Computed values

Crystal, Symmetry, Case, Functional, Result, experiment
InMgBi, P4/nmm, -, PBEsol, elastic stiffness c44 2.65 GPa; ν_VRH 0.386, -
rhombohedral bismuth, No. 166, P = 2 GPa, PBEsol, elastic stiffness c44 20.85 GPa; ν_VRH 0.332; longitudinal wave velocity of the polycrystalline aggregate 2.700 km s⁻¹; transverse elastic wave velocity in the polycrystal 1.355 km s⁻¹; elastic Debye temperature θ_D 141.2 K, "Bi (R-3m) at ambient pressure: C44 13.5 GPa (4.2 K, ultrasonic pulse echo), Poisson's ratio 0.33 (polycrystal, 295 K), longitudinal speed of sound 2.18 km/s (polycrystal, 293 K), transverse speed of sound 1.1 km/s (293 K, isotropic solid), Debye temperature 116 K (298 K)"
Ti2HfCN2, No. 139, -, MACE-MPA-0 (machine-learned potential), elastic stiffness c44 155.1 GPa; ν_VRH 0.226; longitudinal wave velocity of the polycrystalline aggregate 7.891 km s⁻¹; transverse elastic wave velocity in the polycrystal 4.697 km s⁻¹; elastic Debye temperature θ_D 705.3 K, -
TlBiTe2, R-3m, -, PET-OMAD-S (machine-learned potential), elastic stiffness c44 29.66 GPa; ν_VRH 0.266; longitudinal wave velocity of the polycrystalline aggregate 2.581 km s⁻¹; transverse elastic wave velocity in the polycrystal 1.456 km s⁻¹; elastic Debye temperature θ_D 149.5 K, -
RbO2 (rubidium superoxide), No. 139, cell parameters taken from BaO2, PBE+D3, elastic stiffness c44 -5.24 GPa, -
rock-salt strontium telluride, -, P = 2 GPa, PBEsol, elastic stiffness c44 14.58 GPa; ν_VRH 0.269; longitudinal wave velocity of the polycrystalline aggregate 3.830 km s⁻¹; transverse elastic wave velocity in the polycrystal 2.154 km s⁻¹; elastic Debye temperature θ_D 219.9 K, -
hexagonal hafnium diboride, -, P = 2.5 GPa, PET-OMAD-S (machine-learned potential), elastic stiffness c44 228.1 GPa; ν_VRH 0.149; longitudinal wave velocity of the polycrystalline aggregate 6.695 km s⁻¹; transverse elastic wave velocity in the polycrystal 4.299 km s⁻¹; elastic Debye temperature θ_D 660.3 K, "HfB2 (P6/mmm) at ambient pressure: Poisson's ratio 0.12 (polycrystal), Debye temperature 499 K (calorimetric, low-temperature heat capacity)"
InGa2P3, No. 119, -, PET-OMAD-S (machine-learned potential), elastic stiffness c44 47.59 GPa; ν_VRH 0.284; empirical Vickers hardness estimate 5.520 GPa; longitudinal wave velocity of the polycrystalline aggregate 5.243 km s⁻¹; transverse elastic wave velocity in the polycrystal 2.880 km s⁻¹; elastic Debye temperature θ_D 342.1 K, -
ordered Cd0.5Hg0.5S0.5Se0.5, No. 156, -, PET-OMAD-S (machine-learned potential), elastic stiffness c44 12.41 GPa; ν_VRH 0.378; longitudinal wave velocity of the polycrystalline aggregate 3.332 km s⁻¹; transverse elastic wave velocity in the polycrystal 1.476 km s⁻¹; elastic Debye temperature θ_D 165.9 K, -
ordered Hf0.75Zr0.25N, No. 187, -, PET-OMAD-S (machine-learned potential), elastic stiffness c44 139.4 GPa; ν_VRH 0.242; longitudinal wave velocity of the polycrystalline aggregate 5.974 km s⁻¹; transverse elastic wave velocity in the polycrystal 3.487 km s⁻¹; elastic Debye temperature θ_D 511.0 K, -
TiTaSi2, P4/mmm, -, MACE-MPA-0 (machine-learned potential), elastic stiffness c44 39.92 GPa; ν_VRH 0.248, -
Cu3Au-type TiIr3, -, -, vdW-DF2, elastic stiffness c44 174.2 GPa; ν_VRH 0.267; longitudinal wave velocity of the polycrystalline aggregate 4.917 km s⁻¹; transverse elastic wave velocity in the polycrystal 2.772 km s⁻¹; elastic Debye temperature θ_D 366.9 K, -